First-principles data

Task: estimate the PBE+U result for the potassium iron zinc fluoride K₃Fe₂ZnF₉ [P4/mmm].
Answer: volume 15 Å3/atom

Q: What does PET-OMat-S+D3(BJ) (machine-learned potential) give for the gold indium bromide AuInBr₄ [C2/m]?
A: The lowest zone-centre optic mode frequency (negative when imaginary) is -50.35 cm⁻¹.

Q: What does PET-OMat-S (machine-learned potential) give for ordered Rb₀.₅K₀.₅MgF₃ [P4/mmm] (-2.4% equibiaxial strain in (001))?
A: The elastic strain energy is 6.851 meV/atom and the mean in-plane stress σ∥ (positive = tensile) is -3.517 GPa.

Q: What does LDA give for C15 CaAl₂ [Fd3̄m] (under 2 GPa)?
A: The DOS near EF (about ±0.2 eV) is 0.471 states/eV per atom.

Task: estimate the SevenNet-0 (machine-learned potential) result for the strontium lead hafnium oxide SrPbHf₂O₆ [P4/mmm].
Answer: volume 14 Å3/atom

Q: What does GGA-PBE give for ordered InAs₀.₇₅P₀.₂₅ [P4̄3m] (uniaxial strain ∥ [001]: +0.75%)?
A: The volume is 29 Å3/atom.

Q: What does LDA give for the tin hafnium oxide SnHfO₄ [F4̄3m] (remark: without LO-TO splitting)?
A: The top zone-centre optical mode is 976 cm⁻¹.

Q: What does GGA-PBEsol give for NaCl-type lithium hydride (+2% biaxial strain parallel to (001), zero out-of-plane strain)?
A: The lowest zone-centre optic mode frequency (negative when imaginary) is 546.7 cm⁻¹, the average high-frequency dielectric constant is 4.614, the directionally averaged long-wavelength refractive index is 2.148 and the optical anisotropy Δn (ne − no) is -0.040.
As measured, unstrained LiH (Fm-3m) has a refractive index of 1.9 (prism indices at 436-589 nm extrapolated to infinite wavelength). As measured, unstrained LiH (NaCl type, Fm-3m) has an electronic permittivity of 3.6 (infrared reflectivity oscillator fit).

Task: estimate the GGA-PBEsol result for cesium hexafluoroniobate (CsNbF₆) [R3̄] (uniaxial strain ∥ [0001]: -1%).
Answer: total (electronic + ionic) dielectric constant 7

Task: estimate the GGA-PBEsol result for CuSbCl2I2 [P3m1] (at 2 GPa).
Answer: DOS near EF (about ±0.2 eV) 0.543 states/eV per atom

Task: estimate the revPBE result for 2H-Si₀.₅Ge₀.₅ (+2.4% strain along [112̄0], no Poisson relaxation).
Answer: calculated electronic band gap 0.2 eV
In the lab, Si0.5Ge0.5 (alloy, amorphous) shows an optical gap of 1.45 eV (film, hydrogenated a-Si,Ge:H, about 50 at.% Ge, glow discharge, Tauc plot).

Task: estimate the GGA-PBE result for the lithium cobalt oxide LiCo₇O₈ [R3̄m].
Answer: magnetic moment per atom 0.2 μ_B/atom

Q: What does LDA give for the lead niobium tin oxide Pb₂NbSnO₆ [P4/mmm]?
A: The DOS near EF (about ±0.2 eV) is 0.371 states/eV per atom.

Q: What does GGA-PBE give for Mn₂FeCo₃Ni₆ intermetallic [Pmm2]?
A: The longest center-to-vertex distance in the Mn coordination polyhedron is 2.545 Å.

Q: What does PBE+D3(BJ) give for S4 Se4 W3 Zr1 [P6̄m2] (+2.4% biaxial strain parallel to (0001), zero out-of-plane strain)?
A: The DOS near EF (about ±0.4 eV) is 0.183 states/eV per atom, the elastic strain energy is 13.19 meV/atom and the mean in-plane stress σ∥ (positive = tensile) is 4.483 GPa.

Task: estimate the r²SCAN result for silver cobalt oxide (AgCoO₂) [R3̄m] (using the NaCoO₂ cell parameters).
Answer: bulk modulus B0 304 GPa